Simulation summary

We ran BLYP on Mg2PbP2 [P-4m2] and found that its D(E) averaged from about 0.4 eV below to about 0.4 eV above E_F is 0.410 states/eV per atom.
When Br_S (site 2 of 2) in Pt₂S₂SeTe [No. 156] (substituted fraction x = 1/8) is calculated with PBE+D3(BJ), the D(E) averaged from about 0.4 eV below to about 0.4 eV above E_F is 0.342 states/eV per atom.
When Co substituting for Mn in Ti2MnOs [Fm-3m] (1 in 8) is calculated with DFT (PBE), the ΔE_sub is -0.55 eV.
We ran r2SCAN meta-GGA on the (110) surface of rock-salt KCl [Fm-3m] (11.3 Å film) and found that its calculated E_g (direct) is 5.117 eV. Measurements on bulk KCl (Fm-3m) find a band gap of 8.5 eV.
When Ga_Si in ZrCuSiAs [No. 129] (12.5% Ga doping) is calculated with DFT (PBEsol), the D(E) averaged from about 0.4 eV below to about 0.4 eV above E_F is 0.197 states/eV per atom.
When an ultrathin sheet of ReAg₂Cl₆ [No. 148] (2 monolayers) is calculated with r2SCAN meta-GGA, the calculated band gap E_g is 1.50 eV.
We ran PBE0@PBE on the (100) surface of InGaSTe [Pmn21] (6.1 Å film) and found that its electron affinity is 4.42 eV.
We ran HSE06@PBE on neutral Cl_Br in K₂BrCl [No. 123] (32-atom simulation cell) and found that its calculated largest spacing between adjacent energy levels near the Fermi level is 5.661 eV and its calculated electronic gap between occupied and empty levels is 5.661 eV.
We ran r2SCAN meta-GGA on the Ge₂BiSbTe₅(010) surface [No. 8] (6.1 Å slab) and found that its mean distance to the closest neighbouring atom is 2.771 Å, its film thickness t from the outermost nuclear positions is 3.489 Å and its smallest interatomic separation is 2.696 Å.
We ran r2SCAN+rVV10 on PbCdSSe [R3m] and found that its volume per atom is 28.1 Å3/atom.
We ran DFT-LDA on the (100) surface of rutile VO2 [P42/mnm] (9.2 Å film) (remark: doubtful: it includes the strain energy of another functional's geometry) and found that its surface energy is 1.09 J/m2.
We ran r2SCAN meta-GGA on CsKPO3F [Pnma] and found that its mass density is 3.509 g/cm^3, its mean distance to the closest neighbouring atom is 1.921 Å, its lattice parameter a is 7.952 Å, its b-axis length is 6.134 Å, its lattice parameter c is 10.48 Å and its mean interatomic distance between potassium and its 7 nearest neighbouring atoms is 2.892 Å.
We ran SevenNet-0+D3(BJ) (machine-learned potential) on an ultrathin sheet of GeAsSe [No. 52] (1-layer-thick film) and found that its formation energy is -0.08 eV/atom.
When the (11-20) surface of Pb2STe [R-3m] (6.7 Å film) is calculated with HSEsol, the calculated band gap E_g is 0.20 eV.
We ran r2SCAN meta-GGA on B6P5N [Cm] and found that its lattice parameter a is 5.377 Å, its b-axis length is 9.321 Å, its lattice parameter c is 5.372 Å and its conventional-cell β is 109.2 °.
We ran TPSS on Si_P in alpha-BaSnP₂O₈ (25% Si doping) and found that its total magnetic moment per cell is 1 μ_B and its maximum local spin moment is 0.510 μ_B.
When TaS₂ [No. 166] is calculated with PET-MAD-S 1.6 (machine-learned potential) (remark: doubtful: it includes the strain energy of another functional's geometry), the formation energy is -1.19 eV/atom. Experimentally, TaS2 (P63/mmc) has a formation enthalpy of -354 kJ/mol (powder, Kubaschewski's thermochemical tables).
When the In₂GaAlN₄(112̄0) surface [No. 156] (8.4 Å slab) is calculated with DFT (PBE), the electron affinity is 4.53 eV.
When the (11-20) surface of Al2AsSb [R3m] (8.4 Å film) is calculated with DFT (PBEsol), the electron affinity is 4.29 eV.
We ran DFT-LDA on AsPNb2O8 [Pc] (remark: doubtful) and found that its CBM effective mass is 0.84 m_0.
We ran MACE-MPA-0 (machine-learned potential) on the (100) surface of CaMnSi [P4/nmm] (5.8 Å film) and found that its surface energy is 1.05 J/m2.
When the α-quartz GeO₂(0001) surface [No. 152] (5.7 Å slab) is calculated with HSE06 hybrid DFT, the ionisation energy is 9.32 eV.
When the MgZnO₂(010) surface [No. 12] (6.1 Å slab) is calculated with DFT-LDA (remark: doubtful: it includes the strain energy of another functional's geometry), the surface energy is 2.03 J/m2.
We ran PBE+D3(BJ) on an ultrathin sheet of HfSSe [No. 164] (3 monolayers) and found that its mean distance to the closest neighbouring atom is 2.585 Å, its z_max − z_min of the atomic positions is 14.91 Å and its average layer-to-layer distance is 5.935 Å.